Simulation summary

Within r2SCAN, SnPb5S2Se4 (space group C2/m) (remark: doubtful) is found to have a hole effective mass (harmonic mean over directions) of 0.130 m₀.

chalcopyrite AgAlS2 (space group I-42d) was studied in PBEsol on HSE06 bands+SOC (remark: doubtful), where its 300 K electron mobility averaged over x, y and z equals 328.2 cm2/V·s, its μn (⊥ c, T = 300 K) equals 325.2 cm2/V·s, its μe,∥c (300 K) equals 334.1 cm2/V·s, its average in-plane electron mobility at 300 K (strain plane) equals 329.6 cm2/V·s and its electron mobility perpendicular to the strained plane at 300 K equals 325.2 cm2/V·s.

Within optB88-vdW, Hf4Se3S5 (space group P3m1) is found to have a volume per atom of 23.5 Å³/atom.

NaC2Se2 (space group C2/m) was studied in evGW0@r2SCAN, where its calculated min. direct gap equals 2.368 eV.

MoPtZn (space group P4mm) was studied in AM05, where its density of states within about 0.2 eV of the Fermi energy equals 0.587 states/eV per atom.

Within PET-OMat-S (machine-learned potential), ZrWSi (space group Pnma) is found to have a volume per atom of 17.0 Å³/atom.

In experiments on unstrained AuIn2 (Fm-3m), the density is 10.3 g/cm³. In experiments on unstrained AuIn2 (Fm-3m), a = 6.502 Å (diffraction). Within r2SCAN, fluorite-type AuIn2 (-1.6% uniaxial strain along [111]) is found to have a lattice parameter a of 6.566 Å, a ρ of 10.01 g/cm³, an average nearest-neighbor distance of 2.825 Å, a shortest center-to-vertex distance in the Au coordination polyhedron of 2.825 Å, a distance from Au to its farthest first-shell neighbor of 2.849 Å and a mean transverse normal strain of 0.573 %.

ordered Mg0.25Hg0.25Zn0.5Te (space group P3m1) was studied in PBE0, where its bulk modulus B0 equals 43 GPa.

Within optB86b-vdW, TaTiW8 (space group P-1) (remark: doubtful: it includes the strain energy of another functional's geometry) is found to have a mixing enthalpy with respect to C2/m TiW4 and C2/m TaW4 of -3.186 meV/atom.

Within EAM (force field), W5Ag (space group Cmmm) (+1% biaxial strain in the (001) plane) is found to have a volume per atom of 16.6 Å³/atom.

CdSnGeZnO4 (space group Pm) (+4.5% shear strain between [010] and [001]) was studied in PBEsol (remark: doubtful), where its static dielectric constant κ equals 22.6.

Within r2SCAN, ordered Sc2In0.5Al0.5 (space group P-6m2) (+3% shear strain between [0001] and [1-100]) (remark: without LO-TO splitting) is found to have a highest-frequency Γ mode without LO–TO splitting of 287 cm⁻¹.

As measured, NbN (δ, cubic, Fm-3m) at ambient pressure has a band gap of 0 eV (a metal, no gap). anti-NiAs-type niobium nitride (at 10 GPa) was studied in HSE06, where its calculated Eg equals 0.00 eV.

ordered LaAu2Zn1.5Cd0.5 (space group C222) was studied in r2SCAN+D3(BJ)-ATM, where its density of states within about 0.4 eV of the Fermi energy equals 0.507 states/eV per atom and its mixing enthalpy with respect to I4/mmm LaAu2Zn2 and I4/mmm LaAu2Cd2 equals 9.968 meV/atom.

Within PBEsol, Rb2NaRhI2Br4 (space group C2/m) is found to have a volume per atom of 34.1 Å³/atom.

Within PBEsol, silver indium selenide (AgInSe2) (space group R-3m) (-0.75% biaxial strain in the (11-20) plane) is found to have a wavenumber of the lowest-lying optical phonon at the Brillouin zone centre (negative if imaginary) of 52.12 cm⁻¹.

Within rVV10, BiAsSe (space group C2/m) (at 1.5 GPa) is found to have a wavenumber of the lowest-lying optical phonon at the Brillouin zone centre (negative if imaginary) of -39.61 cm⁻¹.

RbKCaH4 (space group I4mm) was studied in RPA@r2SCAN, where its ΔHf equals -0.43 eV per atom.

Within PBEsol, InGa2B2As5 (space group R3m) (at 1.5 GPa) (remark: without LO-TO splitting) is found to have a highest-frequency Γ mode without LO–TO splitting of 638 cm⁻¹.

Within optPBE-vdW, YLuAgO2 (space group I4mm) is found to have a volume per atom of 18.0 Å³/atom.

ordered Cd0.5Hg0.25Zn0.25Te (space group Pm) was studied in r2SCAN, where its hole effective mass (harmonic mean over directions) equals 0.183 m₀, its highest Γ-point phonon frequency of the simulation cell equals 167.9 cm⁻¹ and its mixing enthalpy with respect to Pm Cd3ZnTe4 and Pm Hg3ZnTe4 equals 1.957 meV/atom.

Zr3As (space group Pm-3n) was studied in PBEsol, where its density of states within about 0.2 eV of the Fermi energy equals 1.291 states/eV per atom, its modulus of rigidity (Hill average) equals 38.95 GPa, its isotropic Young's modulus in the Voigt–Reuss–Hill (VRH) scheme equals 105.0 GPa, its elastic stiffness c11 equals 217.3 GPa, its elastic stiffness c12 equals 63.67 GPa and its elastic stiffness c44 equals 23.81 GPa.

Within PBEsol, TaMoVCrC2 (space group P4mm) (+1% uniaxial strain along [110]) is found to have a volume per atom of 11.3 Å³/atom.

Sr3OS2 (space group P-3m1) was studied in PBEsol, where its hole effective mass (harmonic mean over directions) equals 0.574 m₀, its modulus of rigidity (Hill average) equals 34.50 GPa, its isotropic Young's modulus in the Voigt–Reuss–Hill (VRH) scheme equals 87.18 GPa, its elastic stiffness c11 equals 97.91 GPa and its elastic stiffness c12 equals 45.57 GPa.

nickel metavanadate (NiV2O6) (space group C2/m) was studied in PBEsol, where its mean Ni-site bond distance (CN = 4) equals 1.985 Å.

Within HSE06, LiCu2Rh3S6 (space group R-3) is found to have a calculated Eg of 1.26 eV.

ordered Si0.25Ge0.75O2 (space group P2) was studied in LMBJ, where its calculated Eg equals 4.72 eV.

Within PBEsol, Ti2WIn (space group P4/mmm) (+1% uniaxial strain along [110]) is found to have a calculated Eg of 0.00 eV.

Ta2W2Cu (space group C2/m) was studied in PBEsol, where its wavenumber of the lowest-lying optical phonon at the Brillouin zone centre (negative if imaginary) equals 71.27 cm⁻¹.

Within r2SCAN+SOC, YHfP2 (space group R-3m) is found to have a volume per atom of 20.0 Å³/atom.

Au2ZnSiO4 (space group I-4) was studied in r2SCAN, where its density of states within about 0.2 eV of the Fermi energy equals 0.392 states/eV per atom.

Within PBEsol, TiNbV4 (space group F-43m) (remark: without LO-TO splitting) is found to have a highest-frequency Γ mode without LO–TO splitting of 352 cm⁻¹.